Calculated properties

When cubic GaIn<sub>3</sub>P<sub>4</sub> (P-43m) (-3% axial strain in the [111] direction) is calculated with DFT-PBEsol, the calculated lowest direct band-gap energy E<sub>dir</sub> is 0.683 eV. When In0.75Ga0.25P (P63mc) is measured, the band gap is 1.6 eV (nanostructure, 10 K, photoluminescence assigned to band-to-band emission).
We ran MS2 on hexagonal TiNi (nickel titanium) (P-6m2) (under an applied pressure of 7.5 GPa) and found that its calculated band-gap energy is 0.00 eV. Measurements on TiNi (phase not stated) at ambient pressure find a band gap of 0 eV (metallic, no gap).
When α-BiLi (under an applied pressure of 4 GPa) is calculated with DFT-r2SCAN, the V/N is 21.8 Å³/atom.
We ran DFT (LDA) on hexagonal B<sub>6</sub>N<sub>5</sub>P (P-62m) and found that its V/N is 9.8 Å³/atom.
When AuBr (Fm-3m) is calculated with optB88-vdW, the density of states N(E) averaged over approximately E<sub>F</sub> ± 0.2 eV is 0.435 states/eV per atom, the average v<sub>F</sub> is 3.693 10⁵ m/s, the isotropic shear modulus μ (Hill approximation) is 5.77 GPa, the Young's modulus E in the Hill approximation is 16.71 GPa, the c<sub>11</sub> is 66.40 GPa and the c<sub>12</sub> is 47.28 GPa.
We ran PET-OMAD-S (machine-learned potential) on tetragonal PbGeP<sub>2</sub> (I-42d) and found that its formation energy is 0.12 eV/atom.
When Fe3NiN (Pm-3m) (at 3 GPa) is calculated with SCAN, the calculated band-gap energy is 0.00 eV.
When Sc2AlGaN4 (P-1) (P-1 order with 80% unlike pairs) is calculated with DFT-PBE, the CBM effective mass is 0.41 mₑ.